Simulation summary

Crystal	Space group	Theory	Result	expt.
Sc4O4SeS	P-3m1	r2SCAN+rVV10	mass per unit volume 4.27 g/cc; decomposition energy ΔEd (compound minus competing phases) 10 meV/atom; cohesive energy 6.73 eV/atom	-
NdNi2Sn2	I4/mmm	r2SCAN	mass per unit volume 8.19 g/cc; decomposition energy ΔEd (compound minus competing phases) 49 meV/atom; DOS at the Fermi level 0.66 per eV per atom	-
3R-NbS2	-	optB86b-vdW	mass per unit volume 4.50 g/cc; decomposition energy ΔEd (compound minus competing phases) 6 meV/atom; DOS at the Fermi level 0.93 per eV per atom	density = 4.4 g/cm³ (rhombohedral, 298 K)
MgTa2O6	P4_2/mnm	r2SCAN	mean atomic volume 11 A^3/atom	volume = 11.38 Å³/atom (diffraction)